Calculated properties

Experiment gives Na2O (Fm-3m) a volume of 14.25 Å³/atom (diffraction). Calculations on Na₂O in P4₂/mnm, #136 with ωB97X yield an average volume per atom of 17 Å³/atom.

Calculations on KAgZn₃O₄ in Cm, #8 with DFT-HSE06 yield an average volume per atom of 14 Å³/atom.

With DFT-r2SCAN, we obtain for SnHg₄Se₂Te₃ in Cm, #8 an average volume per atom of 30 Å³/atom.

With PET-MAD-S 1.6 (machine-learned potential), we obtain for WNbCSn in P-6m2 an E_f of -0.1 eV atom⁻¹.

With DFT-PBEsol, we obtain for Na₂GeBr₂Cl₂ in Cmmm, #65 (+3% axial strain in the [010] direction) an energy difference ΔE with respect to the unstrained lattice of 2.124 meV/atom and a uniaxial stress (+ tensile, − compressive) of 0.826 GPa.

Calculations on Nb5Ag in Cmmm (+1.5% uniaxial strain along [100]) with HSEsol yield an average volume per atom of 17 Å³/atom.

Calculations on TaVCu₆Zn₄ in I4/mmm, #139 with MACE-MPA-0 (machine-learned potential) yield an E_f of 0.0 eV atom⁻¹.

Calculations on CrCu₅ in Cmmm, #65 with DFT (LDA) (remark: not the ground state) yield a density of states within about 0.2 eV of the Fermi energy of 0.530 states/eV per atom, a spin polarization near the Fermi level of 5.63 % and a maximum local spin moment of 3.029 μ_B.

Calculations on Cd₅ZnS₄Se₂ in Pmm2, #25 with DFT-PBEsol yield a bulk modulus K of 60 GPa.

With MACE-MPA-0 (machine-learned potential), we obtain for La₃CaAu in Pm3̄m, #221 (remark: without LO-TO splitting) a highest phonon wavenumber at q = 0 (without LO–TO splitting) of 127 cm^-1.

With vdW-DF2, we obtain for SrCuGe₃ in I4mm, #107 an average volume per atom of 23 Å³/atom.

With r2SCAN+SOC, we obtain for WSe₃ in Pm3̄m, #221 (+1.6% equibiaxial strain in (001)) an average volume per atom of 30 Å³/atom.